Calculated properties

compound  space group  case  measured  theory  remark  result
FH4N-I  -  -  -  revPBE+D3(BJ)  -  bulk modulus B 33 GPa
dimagnesium titanate  Fd-3m, #227  on the lattice of Mg2SiO4  -  DFT-PBEsol  -  nearest-neighbor distance averaged over all atoms 1.852 Å; average distance from the Ti site to its 4 nearest neighbors 1.796 Å
vanadium oxymonochloride  Pmmn, #59  +2.25% biaxial strain in the (001) plane, other dimensions held  -  r2SCAN+D3(BJ)  -  lowest zone-centre optic mode frequency (negative when imaginary) -396.4 1/cm
LaPO4  P6222  -  LaPO4 (P21/c): optical gap 8.0 eV (host exciton creation energy near 10 K)  DFT-PBEsol  -  computed minimum direct energy gap 5.193 eV
NaAgLu2O4  I-4m2  -  -  MACE-MPA-0 (machine-learned potential)  -  enthalpy of formation -2.7 eV per atom
Ni2Ge  P63/mmc  +1% biaxial strain in the (0001) plane  -  WC  -  cell volume per atom 12 A^3/atom
wurtzite GeC  P63mc  started as wurtzite  -  GFN1-xTB (tight binding)  -  bulk modulus B 160 GPa
NiPdGe  P4/nmm  -  -  DFT-PBEsol  doubtful  N(E) within ~0.2 eV of EF 0.154 states/eV per atom
GeO4Si  P21/c, #14  -  -  LAK  doubtful: it includes the strain energy of another functional's geometry  enthalpy of formation -2.4 eV per atom
AlMnRu2  I4/mmm, #139  -1% biaxial strain in the (001) plane  -  DFT (LDA)  -  net spin moment 0.0 Bohr magnetons per atom
CdHgSe2  P-4m2, #115  +1% biaxial strain in the (001) plane  -  DFT-PBEsol  -  cell volume per atom 29 A^3/atom
GeN4SiSn  Pm, #6  +2% biaxial strain in the (001) plane, other dimensions held  -  DFT-PBE  -  electron band mass 0.24 m_0
Pb2SeSnTe2  P-3m1, #164  +2.4% uniaxial strain along [11-20]  -  LDA (VWN)  -  computed minimum direct energy gap 0.322 eV
delta′-dititanium nitride  -  +2% biaxial strain in the (001) plane, other dimensions held  -  DFT-PBEsol  -  nearest-neighbor distance averaged over all atoms 2.028 Å; d_min(Ti–first shell) 2.028 Å; distance from Ti to its farthest first-shell neighbor 2.102 Å
CeCuO4Pb  I4mm, #107  -  -  DFT-PBEsol  -  enthalpy of formation -1.9 eV per atom
Al3AsIn3Sb5  Pmm2, #25  -  -  DFT-PBEsol  -  cell volume per atom 31 A^3/atom
CsLuSeTe  Pmm2  -  -  DFT-PBE  -  calculated density 4.541 g/cm3; nearest-neighbor distance averaged over all atoms 2.962 Å; a 4.512 Å; b-axis lattice constant 4.799 Å; cell length c 8.686 Å; average distance from the Lu site to its 4 nearest neighbors 2.806 Å
MgSe2Zn  P3m1, #156  -  -  DFT (LDA)  without LO-TO splitting  highest-frequency Γ mode without LO–TO splitting 333 1/cm
GeMoSi3W  Cm, #8  +1.5% uniaxial strain along [100]  -  DFT-PBEsol  -  N(E) within ~0.2 eV of EF 0.131 states/eV per atom; strain energy 4.218 meV/atom; uniaxial stress (tension positive) 6.513 GPa
Ag2As2Sr  P4/nmm, #129  -  -  MS2  -  N(E) within ~0.2 eV of EF 0.296 states/eV per atom
HfS3SeZr  P3m1, #156  +2% uniaxial strain along [0001]  -  MACE-MPA-0+D3(BJ) (machine-learned potential)  -  cell volume per atom 23 A^3/atom
HfN8Si5  I-4, #82  -  -  DFT-PBE  -  computed minimum direct energy gap 3.339 eV
N5Nb2Ta2Ti  I4/mmm, #139  -  -  DFT-r2SCAN  -  enthalpy of formation -1.3 eV per atom
scandium orthoaluminate  R3, #146  -  -  DFT-HSE06  -  computed Eg 6.3 eV
BiGaGe2Te5  P3m1, #156  -  -  rev-vdW-DF2  -  cell volume per atom 29 A^3/atom
WN  P63/mmc  -  -  DFT-PBEsol  without LO-TO splitting  highest-frequency Γ mode without LO–TO splitting 610 1/cm
HgS3Se2Zn4  R3m, #160  -  -  MACE-MPA-0 (machine-learned potential)  -  Voigt–Reuss–Hill shear modulus 23.62 GPa; Hill-averaged Young's modulus 62.33 GPa; C11 92.53 GPa; C12 36.85 GPa; C13 36.80 GPa; C33 113.8 GPa
MoVSn2Se8  Pm  +1.6% biaxial strain in the (001) plane  -  DFT (LDA)  -  N(E) within ~0.4 eV of EF 0.445 states/eV per atom
O6Sr2TiZr  Amm2, #38  -  -  DFT-HSE06  -  computed Eg 3.8 eV
calcium nitride fluoride  P-3m1, #164  -  -  SevenNet-0+D3(BJ) (machine-learned potential)  -  Voigt–Reuss–Hill shear modulus 22.28 GPa; Hill-averaged Young's modulus 60.27 GPa; C11 139.9 GPa; C12 52.62 GPa; C13 14.93 GPa; C33 169.2 GPa
AlFeSm  Amm2, #38  -  -  DFT-PBE  4f levels left out  computed gap between occupied and unoccupied bands at the sampled k-points (may overestimate the band gap, reported as 0 below 0.1 eV) 0.00 eV
Ni2Ru3  P4/mmm, #123  -  -  SevenNet-0 (machine-learned potential)  without LO-TO splitting  highest-frequency Γ mode without LO–TO splitting 249 1/cm